| Compound | Symmetry | expt. | Method | Remark | Computed band gap [eV] |
|---|---|---|---|---|---|
| MgZn2Se3 | Cc | - | G0W0 with spin-orbit coupling | - | 3.14 |
| Hg3Te2Br2 | I213 | band gap 2.7 eV (cubic) | DD-r2SCANH with spin-orbit coupling | - | 2.72 |
| Na$_2$PtSe$_2$ | No. 36 | - | HSE06+D3 | - | 1.85 |
| Sr$_6$CdHf(BO$_3$)$_6$ | No. 148 | - | HSE06 | - | 5.85 |
| A-type Pr2O3 | P-3m1 | optical gap 3.9 eV (at an unstated temperature, on a single crystal) | HSE06 | 4f levels left out | 5.20 |
| NaEr4Ge4 | Pnma | - | r2SCAN | 4f levels left out | 0.00 |
| CaAlSiO$_4$F | No. 15 | - | r2SCAN0 | - | 8.58 |
| CaTiGe$_2$O$_6$ | No. 14 | - | HSE06 | - | 3.29 |